DFT results

the trigonal ordered In0.5Ga0.5N (11-20) surface in P3m1, No. 156 (6.7 Å thick) was studied in RPBE, where its theoretical electronic band gap equals 1.09 eV. In experiments on In0.5Ga0.5N (alloy, wurtzite, P63mc), the band gap is 1.75 eV (film, 295 K, optical absorption).